Computed values

According to GGA-PBEsol, orthorhombic CsKGaCl₅ [Imm2] has a volume of 31.3 Å³/atom.
As measured, PbAl2O4 (P1) has a volume of 14.14 Å³/atom (diffraction). At the r²SCAN level, PbAl2O4 [P6322] shows a volume of 14.1 Å³/atom.
According to HSE, cubic HfHgCu₄ [F4̄3m] has a longitudinal speed of sound in a polycrystal of 4.393 km/s, a transverse speed of sound in a polycrystal of 2.452 km/s and an elastic Debye temperature of 334.1 K.
According to PET-MAD-S 1.6 (machine-learned potential), Ba2CdSe2F2 [P-4m2] has an energy of formation of -2.73 eV/atom.